Pd$_7$Te (Fm$\bar{3}$m) by HSE12 -> incompressibility 167 GPa
Mg$_2$AgInSe$_4$ (I$\bar{4}$2m), Au at the Mg position, 10% Au substitution by r²SCAN -> theoretical widest band gap in the vicinity of the Fermi level 1.049 eV, theoretical energy gap between occupied and unoccupied states 0.173 eV
PtZn$_3$ (Pm$\bar{3}$m), Co at the Pt position, sublattice concentration 1/8 by PBEsol -> substitutional energy 1.31 eV
CuBiSF$_2$ (Cmcm), (100)-oriented surface, thickness t = 5.8 Å by HSE06 -> VBM depth below vacuum 7.05 eV
Ti$_2$MnFeRh$_2$Al$_2$ (P$\bar{4}$m2), neutral vacancy on the Al sublattice, supercell of 32 atoms by HSE06 -> electronic density of states near the Fermi level (within about 0.4 eV) 0.288 states/eV per atom, spin polarization near the Fermi level -19.14 %, total magnetic moment per cell 6.206 Bohr magnetons, largest local magnetic moment (spin contribution) 3.957 Bohr magnetons
YbMn$_2$Ge$_2$ (I4/mmm), (100)-oriented surface, thickness t = 3.9 Å by r²SCAN -> vacuum work function 4.16 eV
Zr4NiGa (P4/mcc) by PET-OMat-S (machine-learned potential) -> E$_f$ -0.38 eV/atom
PtCu$_3$Al$_3$ (R3m), neutral vacancy on the Al sublattice (next to 6 Al and 6 Cu), supercell of 28 atoms by PBEsol -> electronic density of states near the Fermi level (within about 0.4 eV) 0.378 states/eV per atom
Ti$_5$Te$_4$ (I4/m), (110)-oriented surface, thickness t = 21.4 Å by r²SCAN -> mean nearest-neighbor separation 2.767 angstrom, geometric slab thickness excluding atomic radii 19.27 angstrom, minimum interatomic distance 2.712 angstrom
NaO$_3$ (Imm2) by PBEsol -> electronic density of states near the Fermi level (within about 0.2 eV) 0.361 states/eV per atom, average v$_F$ 2.106 10⁵ m/s
Ge2Si5C (Cm), (010) surface, 3.7 Å film by r²SCAN -> surface energy γ 0.98 J/m²
La$_2$ZnTiO$_6$ (P2$_1$/c), (010)-oriented surface, thickness t = 5.6 Å by HSE06 -> theoretical smallest valence-to-conduction band gap at the same k-point 4.622 eV; vs measured: bulk La2ZnTiO6 (P21/c): band gap 3.9 eV (powder, diffuse reflectance)
Ga$_3$AlAs$_2$Sb$_2$ (C2), neutral antisite Ga on the Al sublattice, 32-atom supercell, referenced to the pure elements by r²SCAN -> energy of formation 0.19 eV
CdZnSi$_2$As$_4$ (I$\bar{4}$), Tl at the Cd position, sublattice concentration 1/5 by optB88-vdW (remark: doubtful: it includes the strain energy of another functional's geometry) -> substitutional energy 1.37 eV
Y2IrIn (P4/mmm), (110) surface, 4.9 Å film by r²SCAN -> surface energy γ 1.00 J/m²
Mg$_2$Pb$_2$SnS$_5$ (R3m), neutral vacancy on the S sublattice (site 5 of 5), 30-atom supercell, referenced to the pure elements by PBEsol -> energy of formation 2.61 eV
HfZrSSe$_3$ (Cm) by PET-OMat-S+D3(BJ) (machine-learned potential) -> minimum optical phonon frequency ω$_{min}$ at the Γ point (imaginary modes negative) 63.88 cm^-1
YScAs (P4/nmm), (101)-oriented surface, thickness t = 14.4 Å by LDA -> vacuum work function 2.84 eV
BaSr$_3$Zn$_2$ (C2/m), (110)-oriented surface, thickness t = 4.3 Å by PBEsol -> electronic density of states near the Fermi level (within about 0.2 eV) 1.281 states/eV per atom
In3Al6B2C (C2/m) by PBEsol -> E$_f$ 0.14 eV/atom
RhPt$_4$Al$_5$ (P4/m) by MACE-MPA-0 (machine-learned potential) (remark: doubtful: it relaxed to a cell whose proportions differ from the given one's by over 8%) -> G$_{VRH}$ 62.26 GPa, VRH Young's modulus 169.8 GPa, elastic stiffness c11 283.7 GPa, elastic stiffness c12 144.2 GPa, elastic stiffness c13 184.9 GPa, elastic stiffness c33 282.4 GPa
NaLi$_3$Au$_4$Br$_8$ (R$\bar{3}$m) by PBEsol+D3 (remark: doubtful: it relaxed to a cell whose proportions differ from the given one's by over 8%) -> E$_f$ -0.95 eV/atom
Fr2TeS2 (Cmc21), (110) surface, 12.8 Å film by PBEsol -> surface energy γ 0.18 J/m²
InGa$_5$Al$_2$N$_2$P$_6$ (Cm) by GFN1-xTB (tight binding) (remark: doubtful: it includes the strain energy of another functional's geometry) -> Ga$_3$AlNP$_3$–In$_3$AlNP$_3$ mixing energy (R3m endmembers as reference) -23.49 meV per atom
In$_3$AlGaSbAs$_4$ (Cm) by MACE-MPA-0+D3(BJ) (machine-learned potential) -> volume per atom 27.2 Å^3/atom
BaSbAs (P2$_1$/m), (010)-oriented surface, thickness t = 4.3 Å by r²SCAN -> mean nearest-neighbor separation 2.839 angstrom, geometric slab thickness excluding atomic radii 2.138 angstrom, minimum interatomic distance 2.356 angstrom
Sr$_2$PbS$_3$ (C2/c) by BLYP -> hole effective mass (harmonic mean over directions) 1.233 m_0
Sc3InS6 (R3), As substituting for S (site 2 of 2), 16.7% As by HSE06 -> theoretical widest band gap in the vicinity of the Fermi level 0.654 eV, theoretical energy gap between occupied and unoccupied states 0.654 eV, total magnetic moment per cell 1 Bohr magnetons, largest local magnetic moment (spin contribution) 0.457 Bohr magnetons
AgAu3C4N4S4 (P1) by r²SCAN -> mean shortest distance from Au to any other atom 1.995 angstrom
Tl$_2$MnSiSe$_4$ (I$\bar{4}$2m), neutral vacancy on the Si sublattice, supercell of 32 atoms by HSE06 (remark: not the ground state) -> theoretical energy gap between occupied and unoccupied states 0.000 eV, total magnetic moment per cell 16 Bohr magnetons, largest local magnetic moment (spin contribution) 4.416 Bohr magnetons
B$_3$AlNAs$_3$ (Amm2) by GW (G0W0 from HSE06) -> theoretical energy gap 1.01 eV
Ag$_2$Al$_3$ (R$\bar{3}$m), (0001)-oriented surface, thickness t = 10.8 Å by LDA (remark: doubtful: it includes the strain energy of another functional's geometry) -> surface energy γ 1.29 J/m²